With HSE06@PBE, we obtain for orthorhombic IK (Cmcm, no. 63) a calculated band gap of 4.48 eV. Measurements on IK (Fm-3m) find an optical gap of 5.8 eV (lowest absorption peak).

With PBE+D3(BJ), we obtain for trigonal S<sub>4</sub>Se<sub>2</sub>Sn<sub>2</sub>V (P3m1, no. 156) a volume of 21.6 Å³/atom.

With GGA-PBEsol, we obtain for monoclinic In<sub>2</sub>O<sub>3</sub> (C2/m, no. 12) a density of 6.971 g/cm³, a mean distance to the nearest neighbour of 2.090 Å, a lattice constant a of 12.13 Å, a lattice constant b of 3.314 Å, a lattice constant c of 6.862 Å and a β of the conventional cell of 106.4 °. Experimentally, In2O3 (cubic, Ia-3) has a density of 7.18 g/cm³ (298 K).

With PBE+U, we obtain for tetragonal Eu<sub>2</sub>Ge<sub>2</sub>MnO<sub>7</sub> (P-42<sub>1</sub>m, no. 113) a lattice constant a of 8.388 Å and a lattice constant c of 5.398 Å.

Calculations on orthorhombic MnNaO<sub>2</sub>Rb (Cccm, no. 66) with PBE+U yield a magnetic moment of 0.00 μB/atom.

Calculations on tetragonal Al (I4<sub>1</sub>/amd, no. 141) with SCAN yield a density of states within about 0.2 eV of the Fermi level of 0.473 states/eV per atom and a mean Fermi velocity of 14.44 10⁵ m/s.

Calculations on monoclinic AlN<sub>3</sub>Sc<sub>2</sub> (C2/m, no. 12) with SevenNet-0 (machine-learned potential) yield a formation energy of -1.64 eV/atom.

With GGA-PBE, we obtain for orthorhombic NiPtSi<sub>2</sub> (Pmn2<sub>1</sub>, no. 31) (uniaxial [010] strain of -3%) a volume of 13.8 Å³/atom.